Crystal & Symmetry & Method & Remark & Elastic modulus C$_{33}$ [GPa] & Elastic modulus C$_{44}$ [GPa] & Elastic modulus C$_{66}$ [GPa] & measured \\
\hline
TiBaSi$_{3}$O$_{9}$ & P-6c2 & PBE & - & 204 & 54.2 & 57.4 & - \\
NaClO3 & P213 & r2SCAN0 & - & 60.5 & 13.8 & 13.8 & C44 12 GPa (single crystal, diffuse X-ray scattering) \\
cubanite (Fe$_{2}$CuS$_{3}$) & Pnma & PBEsol & it relaxed far from the starting structure & 124 & 34.5 & 29.1 & - \\
ZnCr2O4 & Fd-3m & r²SCAN & - & 277 & 91.8 & 91.8 & - \\
Ca4GdO(BO3)3 & Cm & r2SCAN+D3 & - & 170 & 27.4 & 53.1 & - \\
ZnO & - & r2SCANh & - & 226 & 40.3 & 42.5 & C33 210.9 GPa (single crystal, 300 K), C44 44 GPa (hexagonal), C66 40 GPa (single crystal, Brillouin scattering) \\
InP & - & vdW-DF3-opt2 & - & 89.1 & 41.1 & 41.1 & C44 45.6 GPa (zincblende, 300 K) \\
Al$_{2}$Mg$_{3}$Si$_{3}$O$_{12}$ & Ia-3d & AM05 & - & 278 & 85.1 & 85.1 & C44 92 GPa (pyrope, single crystal, 298 K, adiabatic) \\